Simulation summary

formula & symmetry & system & theory & remark & E$_{f}$ [eV atom⁻¹] & expt. \\
\hline
UAsSe & No. 129 & - & DFT-HSE06 & doubtful: it includes the strain energy of another functional's geometry & -1.43 & - \\
NbNiPt & No. 59 & 2 + 2 superlattice & BLYP & - & -0.50 & - \\
TaWRu$_{4}$In$_{2}$ & No. 166 & 1 + 1 superlattice & PET-OMat-S (machine-learned potential) & - & -0.09 & - \\
Rh$_{4}$CuAl$_{3}$ & No. 47 & - & DFT-r2SCAN & - & -0.91 & - \\
Pt2Cu3Au3 & P2/m & 1 + 1 superlattice & WC & doubtful: it includes the strain energy of another functional's geometry & -0.06 & - \\
Ni6MnBi & Fm-3m & 1 + 1 superlattice & DFT-PBEsol & - & 0.08 & - \\
Cu$_{2}$AgIn & No. 59 & - & DFT-r2SCAN & doubtful: it includes the strain energy of another functional's geometry & 0.03 & - \\
Cs$_{2}$Cd$_{2}$PBi & No. 99 & - & OFR2 & doubtful: it includes the strain energy of another functional's geometry & -0.37 & - \\
W$_{4}$Cr & No. 166 & - & OFR2 & doubtful: it includes the strain energy of another functional's geometry & 0.07 & - \\
Cs2Cd2SbBi & P4mm & - & DFT-r2SCAN & - & -0.48 & - \\
Sn$_{2}$Sb$_{2}$O$_{4}$ICl & No. 38 & - & WC & doubtful: it includes the strain energy of another functional's geometry & -1.20 & - \\
PdPtSi & No. 129 & - & r2SCAN+rVV10 & - & -0.66 & - \\
Nb$_{3}$V$_{3}$Ru$_{2}$ & No. 12 & 2 + 2 superlattice & DFT-r2SCAN & - & -0.24 & - \\
HfTiWAl$_{2}$Ga & No. 8 & 1 + 1 superlattice & PET-OMat-S (machine-learned potential) & - & -0.29 & - \\
Tl$_{2}$K$_{2}$SeS & No. 26 & 1 + 1 superlattice & DFT-r2SCAN & - & -0.88 & - \\
Zr2CuRh & Cmmm & 2 + 2 superlattice & DFT-r2SCAN & doubtful: it includes the strain energy of another functional's geometry & -0.47 & - \\
B11 TiAg & P4/nmm & - & DFT-r2SCAN & - & -0.06 & formation enthalpy = -3.199 kJ/mol, or -0.01658 eV/atom (powder, direct synthesis calorimetry) \\
Y$_{3}$Ru$_{2}$Zn & No. 123 & - & MS1 & doubtful: it includes the strain energy of another functional's geometry & -0.35 & - \\
WPt$_{2}$Pd$_{2}$ & No. 12 & - & GAM & doubtful: it includes the strain energy of another functional's geometry & -0.07 & - \\
HfCoPdIn & No. 129 & - & DFT-PBEsol & - & -0.52 & - \\
CuIrAl4 & P4/mmm & 1 + 1 superlattice & DFT-HSE06 & - & -0.50 & - \\
Eu$_{4}$Bi$_{2}$O & No. 139 & - & SevenNet-l3i5 (machine-learned potential) & - & -1.47 & - \\
Pt$_{2}$AgIn & No. 123 & - & DFT-r2SCAN & - & -0.30 & - \\
CoIn$_{2}$ & No. 123 & - & DFT-r2SCAN & - & 0.03 & - \\